Simulation summary

crystal, space group, system, theory, remark, result, expt.
Se₄Sn₃, "C2/m, no. 12", "-3% biaxial strain in the (001) plane, other dimensions held", WC, -, DOS near E_F (about ±0.2 eV) 0.358 states/eV per atom, -
ordered Mg₀.₁Hg₀.₁Zn₀.₈Se₀.₆Te₀.₄, "C2, no. 5", -, PET-OMat-S (machine-learned potential), without LO-TO splitting, ω_max(Γ) 285 cm^-1, -
CsRhS₂, "R3m, no. 160", -, PBEsol, -, incompressibility 71 GPa, -
ordered In₀.₂Ga₀.₂Al₀.₆Sb, "R3m, no. 160", -1.5% biaxial strain in the (0001) plane, r²SCAN, -, ΔE vs. the undeformed cell 5.138 meV per atom; average in-plane stress (tensile positive) -1.831 GPa, -
Bi₂CN₂O₂, "P6₃/mmc, no. 194", -, MACE-MPA-0 (machine-learned potential), -, lowest optical phonon frequency at Γ (imaginary shown as negative) 21.32 cm^-1, -
BiCu₂Ni₆SbSn₄, "P1, no. 1", -, PET-OMat-S (machine-learned potential), without LO-TO splitting, ω_max(Γ) 253 cm^-1, -
NiPtW₂, "Pmmm, no. 47", -, PBEsol, -, lowest optical phonon frequency at Γ (imaginary shown as negative) 88.50 cm^-1, -
NiPd8In5, Amm2, -, r²SCAN, -, cell volume per atom 16.4 Å³/atom, -
ordered MoS₀.₅Te₁.₅, "P3m1, no. 156", P3m1 order with 18% unlike pairs, MS1, doubtful: it includes the strain energy of another functional's geometry, "E_rel (reference: P3m1 ordering, 22% unlike pairs) 0.092 meV per atom", -
Se₄WZr, "P2/m, no. 10", -, revTPSS, -, DOS near E_F (about ±0.2 eV) 0.549 states/eV per atom, -
PtS₆Zr₂, "P3̄m1, no. 164", -, rev-vdW-DF2, -, Voigt–Reuss–Hill shear modulus 29.60 GPa; E_VRH 71.87 GPa; second-order elastic constant C11 151.3 GPa; second-order elastic constant C12 34.52 GPa; second-order elastic constant C13 12.85 GPa, -
Ti3Si5Ge, C2, -, LDA, -, cell volume per atom 13.8 Å³/atom, -
CoCr₂Se₄, "C2/m, no. 12", -, MACE-MPA-0 (machine-learned potential), -, cell volume per atom 18.5 Å³/atom, -
ordered Ge₀.₅SiSn₀.₅C, "I4̄m2, no. 119", -, OFR2, -, DOS near E_F (about ±0.2 eV) 0.103 states/eV per atom, -
Cd₂K₂SrTe₄, "C2/m, no. 12", -, HSE06, -, ΔE_f -1.10 eV/atom, -
NiPd₄RuSi₃, "Amm2, no. 38", -, optB86b-vdW, -, DOS near E_F (about ±0.2 eV) 0.484 states/eV per atom, -
MgTi3Ru4, R-3m, -1% biaxial strain in the (0001) plane, HSE06, -, cell volume per atom 14.1 Å³/atom, -
Al₂CuLiS₂Se₂, "C2, no. 5", -, PBEsol+D3(BJ), -, computed bandgap energy 2.00 eV, -
ZnMoO4, I41/a, -, DD-r²SCANH, -, computed bandgap energy 3.41 eV, "ZnMoO4 (P2/c): band gap 3.17 eV (powder, diffuse reflectance)"
Mg₃N₄W, "I4̄2m, no. 121", -, PBEsol, -, Debye temperature from elastic constants 493.9 K, -
CoV, "P4/nmm, no. 129", -, MS2, -, net magnetization 0.58 μB/atom, -
BaIn₂O₄, "R3̄m, no. 166", +1.8% shear strain between [1-100] and [11-20], PET-OMAD-S+D3(BJ) (machine-learned potential), -, ΔE vs. the undeformed cell 0.249 meV per atom; τ 0.270 GPa, -
Ca2Ag2AlSn3, Cm, at 0.5 GPa, r²SCAN, -, incompressibility 58 GPa, -
B20 ruthenium monosilicide, -, -0.75% biaxial strain in the (111) plane, MACE-MPA-0 (machine-learned potential), -, cell volume per atom 13.0 Å³/atom, -